According to r2SCAN+U+rVV10, NiPuCl6 in C2/m has a net magnetic moment μ of 0.00 Bohr magnetons per atom. At the r²SCAN level, Mg3Pd4Si in I4/mmm shows an energy width ΔE of the hyperbolic window of 0.00 eV and a ⟨ε_2^inter⟩ (800–2500 nm) of 20. At the r²SCAN level, Sc2WSi2 in P4/mbm shows an ε″ (interband, 3 eV) of 13 and an ε″ (interband, 5 eV) of 8.4. According to r2SCAN+rVV10 shifted to the HSE06 gap, Sb2TeSe2 in R-3m has a refractive index n (λ → ∞) of 5.34, a high-frequency dielectric constant ε_∞ of 28.5, an optical constant n at 589 nm of 5.91, a Δn (long-wavelength limit) of 0.353, an optical birefringence at 589 nm of 1.595 and a threshold energy for direct absorption of 1 per micrometer of 0.82 eV. At the r2SCAN+rVV10 level, Na2HgTe2 in Ibam shows a formation enthalpy of -0.71 eV atom⁻¹. In experiments on CdP2 (P43212), the band gap is 2.02 eV (single crystal, 293 K). According to HSE06, tetragonal CdP2 has a theoretical E_g of 2.14 eV. At the r²SCAN level, Pd4CuAg in P4/mmm shows an ε″ (interband, 0.5 eV) of 58, an ε″ (interband, 0.75 eV) of 48, an ε″ (interband, 1 eV) of 37, an ε″ (interband, 1.25 eV) of 29, an ε″ (interband, 1.5 eV) of 22 and an ε″ (interband, 2 eV) of 17. At the r2SCAN+U level, K2CuP2O7 in P-421m shows a largest magnetic moment from the spin density integrated over an atomic sphere of 0.73 μ_B, an avg. spin splitting (VBM − 1 eV to VBM) of 0.004 eV, a mean spin splitting ⟨ΔE_s⟩ of the empty bands (lowest 1 eV) of 0.00 eV and a relative energy of the lowest-lying non-altermagnetic spin structure (lowest altermagnet taken as zero) of 0.0 meV per magnetic atom. At the r²SCAN level, TiTa3W4 in Immm shows an EFG tensor eigenvalue V_zz for Ti of -1.04 ×10²¹ V/m², an EFG asymmetry (Ti) of 0.00, a magnitude of the Ti quadrupole coupling constant of 6.22 MHz and a highest Ti NQR frequency of 1.33 MHz. According to r2SCAN+rVV10, SrPb2SnBr8 in P2/m has an average volume of strontium atoms by Bader partitioning of 19.7 Å^3, an average volume of lead atoms by Bader partitioning of 25.4 Å^3, an average volume of tin atoms by Bader partitioning of 23.5 Å^3 and an average volume of bromine atoms by Bader partitioning of 41.3 Å^3. According to r2SCAN+rVV10, As8Se9 in R-3m has a formation enthalpy of -0.09 eV atom⁻¹. At the r²SCAN level, NbRh2Au in P4/mmm shows an EFG tensor eigenvalue V_zz for Nb of -1.23 ×10²¹ V/m², an EFG asymmetry (Nb) of 0.00, a magnitude of the Nb quadrupole coupling constant of 9.52 MHz, a highest Nb NQR frequency of 1.59 MHz, an EFG tensor eigenvalue V_zz for Rh of -5.29 ×10²¹ V/m² and an EFG asymmetry (Rh) of 0.46. According to r2SCAN+rVV10 shifted to the HSE06 gap, SrMgSn2Cl8 in P2/m has a refractive index n (λ → ∞) of 1.93, a high-frequency dielectric constant ε_∞ of 3.73, an optical constant n at 589 nm of 2.00, a Δn (long-wavelength limit) of 0.038, an optical birefringence at 589 nm of 0.042 and an Abbe coefficient of 19. According to r²SCAN, Ca2LaScS4 in P2/m has a real part of the dielectric function at 633 nm of 0.64 and an ε″(633 nm) of 1.6. At the r2SCAN+rVV10 level, Ba4BiAs2 in I-42d shows a closest Ba–As contact distance of 3.30 angstrom and a closest Ba–Bi contact distance of 3.47 angstrom. According to r²SCAN, Mg4Pt2Cu in R-3m has an average volume of magnesium atoms by Bader partitioning of 6.2 Å^3, an average volume of platinum atoms by Bader partitioning of 39.1 Å^3 and an average volume of copper atoms by Bader partitioning of 18.0 Å^3.